We ran GGA-PBEsol on Ba2Zn2In in #15 and found that its cell volume per atom is 29.3 Å3/atom.
We ran r²SCAN on Pt5PbP in #123 (+2.4% biaxial strain in the (110) plane) and found that its cell volume per atom is 17.0 Å3/atom.
When Cs2BaGe2Te4 in #12 is calculated with GGA-PBEsol, the cell volume per atom is 38.0 Å3/atom.
We ran r²SCAN on CuIr7 in #225 (-3% biaxial strain in the (001) plane) and found that its cell volume per atom is 13.6 Å3/atom.
As measured, FeN (F-43m) has a volume of 9.99 Å³/atom (diffraction). When FeN in #139 is calculated with r²SCAN, the cell volume per atom is 8.9 Å3/atom.
We ran HSE on Sc8ZrN6 in #148 and found that its cell volume per atom is 14.1 Å3/atom.
We ran r²SCAN on RbCaCl3 in #127 and found that its cell volume per atom is 30.2 Å3/atom.
When Sn3Ge5Pb6 in Cm is calculated with r²SCAN, the cell volume per atom is 33.2 Å3/atom.